Calculated properties

monoclinic Pb4Sn2SeSTe4 (space group C2, No. 5) by r2SCAN (remark: doubtful) → harmonic mean of the directional hole effective masses 0.096 mₑ
monoclinic NiPdAg2O4 (space group P2/m, No. 10) by PET-MAD-S 1.6 (machine-learned potential) → lowest ω_opt(Γ) (< 0 if imaginary) -61.73 cm^-1
tetragonal HfAu2 (space group I4/mmm, No. 139) by WC → D(E) averaged from about 0.2 eV below to about 0.2 eV above EF 0.504 states/eV per atom, Fermi-surface average of vF 3.140 10⁵ m/s
cubic AgIn2 (space group Fm-3m, No. 225) by PBEsol (remark: without LO-TO splitting) → highest optical phonon frequency at Γ 132 cm^-1
zinc-blende HgSe (space group F-43m) by Stillinger-Weber (force field) → average volume per atom 28.1 Å³/atom; vs observed: volume 27.98 Å³/atom (diffraction)
InGaSb2 (space group Cm) by PBEsol+D3(BJ) → average volume per atom 30.4 Å³/atom
hexagonal La3CuSnSe7 (space group P63, No. 173), biaxially strained by -2.4% in the (0001) plane by PBEsol (remark: doubtful) → average electronic part of the relative permittivity 9.840, directionally averaged long-wavelength refractive index 3.137
trigonal SiS2 (space group P3221, No. 154) by PET-OMAD-S (machine-learned potential) → average volume per atom 21.0 Å³/atom; vs observed: SiS2 (I-42d): volume 21.34 Å³/atom (diffraction)
trigonal Ba3Au2Zn2As4 (space group P-3m1, No. 164), +3% uniaxial deformation along [1-100], cell otherwise fixed by AM05 → theoretical energy band gap 0.00 eV
tetragonal Au2CuSi (space group P4/mmm, No. 123) by PBEsol → elastic constant C13 138.4 GPa, elastic constant C33 221.0 GPa, elastic constant C44 30.23 GPa, Drude plasma energy ħω_p averaged over directions 7.218 eV, ωp (basal plane) 7.285 eV, free-carrier plasma energy in the c direction 7.080 eV
Cu2In (space group Cmcm), +1.5% biaxial strain in the (001) plane, other dimensions held by PBEsol+D3(BJ) → D(E) averaged from about 0.2 eV below to about 0.2 eV above EF 0.277 states/eV per atom, E_strained − E_unstrained 4.214 meV per atom, mean biaxial stress (tension positive) 3.347 GPa
wurtzite InSb (space group P63mc), +4.5% shear strain between [0001] and [1-100] by TPSS (remark: doubtful: the gap is so narrow that the bands may be crossed or inverted) → theoretical energy band gap 0.03 eV; vs observed: unstrained InSb (cubic, F-43m): band gap 0.18 eV (300 K)
trigonal Cd5HgSe3Te3 (space group P3m1, No. 156) by Stillinger-Weber (force field) → elastic constant C44 21.02 GPa, polycrystalline Poisson's ratio ν (Hill average) 0.291, isotropic aggregate VP 3.535 km s⁻¹, polycrystalline transverse sound velocity 1.918 km s⁻¹, elastic Debye temperature θD 203.5 K
rhombohedral AlB4N4P (space group R3m, No. 160) by HSE06 → average volume per atom 7.8 Å³/atom
hexagonal YNi2Ge (space group P63/mmc, No. 194) by SevenNet-0 (machine-learned potential) (remark: without LO-TO splitting) → highest optical phonon frequency at Γ 226 cm^-1
tetragonal LiCd2AlO4 (space group I-42m, No. 121) by PBEsol (remark: doubtful) → harmonic mean of the directional hole effective masses 0.782 mₑ